First-principles data

We ran PBEsol on HfBaN2O8 (space group P-3m1) and found that its calculated Eg^dir is 3.111 eV. We ran r²SCAN+D3(BJ) on AsS2 (space group C2/m) (uniaxial strain ε = +2% along [010]) and found that its calculated Eg^dir is 1.681 eV. When Ge2Sb2Se5 (space group Cm) is calculated with HSE06, the calculated Eg^dir is 0.405 eV. We ran HSE06 on Mg6SeS2Te3 (space group P31m) ((0001) in-plane biaxial strain of +1%, no out-of-plane cell relaxation) and found that its calculated Eg^dir is 2.447 eV, its directional harmonic mean hole mass ⟨1/mh*⟩⁻¹ is 0.490 m0, its strain energy per atom is 1.742 meV atom⁻¹ and its average in-plane stress (σxx + σyy)/2 (tensile > 0) is 0.982 GPa. We ran N12-SX on CO2 (space group Pa-3) and found that its calculated Eg^dir is 8.840 eV. When Cs3SbO4 (space group Imm2) is calculated with AM05, the calculated Eg^dir is 2.915 eV. When Bi2SnBa2 (space group Cmc21) is calculated with r²SCAN, the calculated Eg^dir is 0.486 eV. We ran HSE06 on BeGa2Te4 (space group I-4) (+1% biaxial strain in the (001) plane) and found that its calculated Eg^dir is 1.871 eV, its directional harmonic mean hole mass ⟨1/mh*⟩⁻¹ is 0.266 m0, its strain energy per atom is 1.122 meV atom⁻¹ and its average in-plane stress (σxx + σyy)/2 (tensile > 0) is 0.658 GPa. We ran GW (G0W0 from r²SCAN) on ordered AlSb0.875As0.125 (space group Fmm2) and found that its calculated Eg^dir is 1.793 eV. When 87R-SiC (space group R3m) (+2.4% biaxial strain in the (11-20) plane, other dimensions held) is calculated with HSE06, the calculated Eg^dir is 3.989 eV, the strain energy per atom is 21.59 meV atom⁻¹ and the average in-plane stress (σxx + σyy)/2 (tensile > 0) is 13.38 GPa. Experimentally, unstrained SiC (3C, F-43m) has a smallest direct gap of 6.0 eV (298 K). When Ge2S3H2 (space group R-3) (at a pressure of 6 GPa) is calculated with HSE06+D3, the calculated Eg^dir is 3.227 eV. We ran r²SCAN+rVV10 on N2SeS2O2 (space group C2/c) and found that its calculated Eg^dir is 1.724 eV. When perfluoromethane phase II (at a pressure of 1 GPa) is calculated with DD-r²SCANH, the calculated Eg^dir is 17.32 eV. When C2H6Cl5SeTa (space group Cmc21) (at a pressure of 2 GPa) is calculated with revM11, the calculated Eg^dir is 8.514 eV. When lithium trisilicate (space group Pbcm) (uniaxial strain ε = -0.8% along [100]) is calculated with HSE06, the calculated Eg^dir is 7.260 eV, the strain energy per atom is 0.214 meV atom⁻¹ and the tension-positive uniaxial stress is -0.713 GPa. We ran rSCAN on La2YScO6 (space group P-6m2) (-1% uniaxial strain along [0001]) and found that its calculated Eg^dir is 2.088 eV. When stibnite-type bismuth sulphide ((100) in-plane biaxial strain of -1.5%) is calculated with MGGAC, the calculated Eg^dir is 1.985 eV. In experiments on Bi2S3 (Pnma), the smallest direct gap is 1.7 eV (electrodeposited film). When stannite-type CZGeSe (uniaxial strain ε = +2% along [110]) is calculated with HSE06, the calculated Eg^dir is 0.803 eV, the strain energy per atom is 2.206 meV atom⁻¹ and the tension-positive uniaxial stress is 1.602 GPa. In the lab, unstrained Cu2ZnGeSe4 (I-4) shows a band gap of 1.38 eV (powder, diffuse reflectance). When SnSi5N8 (space group F-43m) is calculated with PBEsol, the calculated Eg^dir is 3.390 eV. We ran PBE0 on Al4GeSb2Se (space group I-42m) (lattice parameters set to Ga4GeSb2Se values) and found that its calculated Eg^dir is 1.971 eV. When ordered Hf0.2Ti0.8S2 (space group P-3m1) ((0001) in-plane biaxial strain of +3%) is calculated with SCAN, the calculated Eg^dir is 0.410 eV. We ran B1WC on NaRb2P (space group P63/mmc) and found that its calculated Eg^dir is 1.084 eV. We ran HSE12 on c-zirconium(IV) oxide and found that its calculated Eg^dir is 5.940 eV. Measurements on ZrO2 (monoclinic, P21/c) find a smallest direct gap of 5.3 eV (electron energy loss spectroscopy). When chalcopyrite magnesium germanium diphosphide is calculated with HSE12, the calculated Eg^dir is 2.346 eV and the median optical transition energy is 5.372 eV. Experiment gives MgGeP2 (sphalerite, F-43m) a band gap of 2.0 eV.